Simulation summary

In experiments on PtSbY (F-43m), the band gap is 0.16 eV (high-temperature resistivity). DFT-HSE06 predicts that PtSbY in F-43m has a computed band gap of 0.81 eV.

DFT-PBEsol predicts that GeMg4N8Si2Sn in P1 has a me* of 0.29 m0.

DFT-PBEsol predicts that a neutral oxygen interstitial in Mg2O6SiSn in R3 (40-atom cell, from the pure elements) has a formation enthalpy of 2.22 eV.

HSE06@PBE predicts that an isolated sheet of BiCl2O2Y has a computed band gap of 4.97 eV.